First-principles data

| Crystal | Symmetry | System | Theory | Remark | Result | measured |
|---|---|---|---|---|---|---|
| Ni4V2Ge5 | Ibam | +2% uniaxial strain along [100] | r2SCAN | - | volume 14 Å3/atom | - |
| K2CdGe | Cmcm | - | r2SCAN | - | bulk modulus 18 GPa | - |
| Ru3PtAl4 | R-3m | +1.5% biaxial (0001) strain at constant perpendicular cell length | MVS | doubtful: the average over energy may be far from the value at the Fermi level itself, and can even change the other way | DOS within ~0.2 eV of E_F 0.329 states/eV per atom | - |
| Ba3Sr5Ti8O24 | P4/mmm | +1.5% biaxial strain in the (110) plane | r2SCAN | - | strain-induced change in total energy 5.871 meV per atom; average in-plane stress (tensile positive) 5.346 GPa | - |
| GaIn3N3As | P3m1 | - | MS2 | doubtful: it includes the strain energy of another functional's geometry | enthalpy of formation 0.1 eV/atom | - |
| C4H7BrINTe2 | Cc | - | r²SCAN+SOC | doubtful | conduction-band effective mass 3.65 m_e | - |
| Sc4In3N7 | I4/mmm | at 12 GPa | r2SCAN | - | dilatation ΔV/V -5.205 % | - |
| Zr3Pd4Sb4 | I-42m | - | PET-MAD-S 1.6 (machine-learned potential) | - | G_Hill 38.13 GPa; Young's modulus (Voigt–Reuss–Hill average) 101.6 GPa; elastic modulus C11 141.1 GPa; elastic modulus C12 85.01 GPa; elastic modulus C13 80.29 GPa; elastic modulus C33 138.7 GPa | - |
| Na2Al2As3 | P21/c | -1.2% equibiaxial strain in (010) | HSE06 | - | calculated smallest direct gap 1.907 eV; strain-induced change in total energy 1.652 meV per atom; average in-plane stress (tensile positive) -1.003 GPa | - |
| ScKSnS4 | Imma | - | HISS | - | conduction-band effective mass 0.32 m_e | - |
| Cu3AuSn6 | R-3m | - | PBEsol | - | volume 21 Å3/atom | - |
| Li2ZnGeSe4 | Pmn21 | - | r2SCAN | - | volume 23 Å3/atom | Li2ZnGeSe4 (Pc): volume = 23.15 Å³/atom (296 K, diffraction) |
| Sn3Ge2Si3 | P3m1 | at 1 GPa | PBEsol | - | DOS within ~0.2 eV of E_F 0.182 states/eV per atom | - |
| CoPtNi2Cu4 | I4mm | - | r2SCAN | without LO-TO splitting | highest Γ-point phonon frequency 263 cm⁻¹ | - |
| GaAsAl4N2P4 | Cm | - | HSE06 | - | calculated smallest direct gap 1.959 eV | - |
| Tl2ZnF4 | I4/mmm | +2% equibiaxial strain in (001) | HSE06 | - | calculated VBM–CBM gap 5.0 eV | - |
| PbBi2Te2Se2 | P2/m | uniaxial [100] strain of +3%, laterally clamped | rev-vdW-DF2 | - | strain-induced change in total energy 5.865 meV per atom; axial stress under uniaxial loading (tensile positive) 1.927 GPa | - |
| NaHg2GaS4 | I-42m | +2.25% equibiaxial strain in (001) | LDA | - | harmonic mean of the directional hole effective masses 0.297 m_e | - |
| LiTaIrAl | F-43m | - | PET-OMat-S+D3(BJ) (machine-learned potential) | - | enthalpy of formation -0.7 eV/atom | - |
| Heusler Co2MnGa | - | - | rMGGAC | - | DOS within ~0.2 eV of E_F 0.748 states/eV per atom; ⟨v_F⟩ 2.316 10⁵ m/s; spin polarisation near the Fermi level -0.70 %; max. atomic spin moment m_s 3.144 μB | ordered moment = 3 μB (L21, for Mn) |
| Sc4Sb2Se9 | Cm | - | PET-OMAD-S+D3(BJ) (machine-learned potential) | - | G_Hill 28.98 GPa; Young's modulus (Voigt–Reuss–Hill average) 71.94 GPa; Voigt-Reuss-Hill Poisson ratio ν_VRH 0.241 | - |
| LiBa2CuAs2 | P-6m2 | - | r2SCAN | - | conduction-band effective mass 0.61 m_e | - |
| Pt2ZnGe2 | P-3m1 | at 8 GPa | HSEsol | - | bulk modulus 195 GPa | - |
| ZrFePd2 | I4/mmm | - | SevenNet-l3i5 (machine-learned potential) | without LO-TO splitting | highest Γ-point phonon frequency 222 cm⁻¹ | - |
| PbCd4Se5 | Imm2 | -1.5% uniaxial strain along [001] | PBEsol | - | conduction-band effective mass 0.59 m_e | - |
| C52H46S4 | P-1 | - | rVV10 | - | calculated smallest direct gap 1.844 eV | - |
| Ba2ZnS3 | Pnma | +1.6% biaxial (001) strain at constant perpendicular cell length | HSE06 | - | calculated smallest direct gap 2.953 eV; harmonic mean of the directional hole effective masses 0.780 m_e; strain-induced change in total energy 4.211 meV per atom; average in-plane stress (tensile positive) 1.530 GPa | unstrained Ba2ZnS3 (Pnma): band gap = 3.18 eV (powder, optical absorption spectrum) |
| UCaO4 | R-3m | - | r2SCAN | - | density ρ 7.443 g/cm^3; mean nearest-neighbour distance 2.151 angstrom; lattice constant a 3.874 angstrom; average distance from the Ca site to its 8 nearest neighbors 2.432 angstrom | density = 7.45 g/cm³, a = 3.877 Å (powder X-ray diffraction) |
| Ti3Ru2Cu | I4/mmm | ordered I4/mmm structure with 56% unlike-atom pairs | PBEsol | - | volume 14 Å3/atom | - |
| Ruddlesden-Popper Sr2SnO4 | I4/mmm | - | LAK | - | conduction-band effective mass 0.36 m_e | - |
| C7H5Bi | Pc | - | LDA | - | conduction-band effective mass 0.72 m_e | - |
| BaAu2SnSeS3 | P1 | - | PBEsol | - | harmonic mean of the directional hole effective masses 0.482 m_e | - |